Within r2SCAN, Reuss's bound at 300 K, La1 Os1 Ru1 Si2 in I4̄m2 is found to have a r2SCAN-calculated K_Reuss at 300 K of 121.0 GPa.
α-MnS in Fm-3m was studied in r2SCAN, Reuss's bound at 300 K, where its r2SCAN-calculated K_Reuss at 300 K equals 79.9 GPa. In experiments on it, the bulk modulus is 74 GPa (powder, X-ray diffraction in a diamond anvil cell).
B2 Ga1 Mo2 in Pmmn was studied in r2SCAN, Reuss's bound at 300 K, where its r2SCAN-calculated K_Reuss at 300 K equals 242.5 GPa.
B3 Cd2 Ti2 in P3̄m1 was studied in r2SCAN+rVV10, Reuss's bound at 300 K, where its r2SCAN-calculated K_Reuss at 300 K equals 125.5 GPa.
3C-SiC was studied in r2SCAN, Reuss's bound at 300 K, where its r2SCAN-calculated K_Reuss at 300 K equals 221.0 GPa. Experiment gives it a bulk modulus of 224 GPa (β (cubic)).
Li2MgCl4 in Fd-3m was studied in r2SCAN+rVV10, Reuss's bound at 300 K, where its r2SCAN-calculated K_Reuss at 300 K equals 31.6 GPa.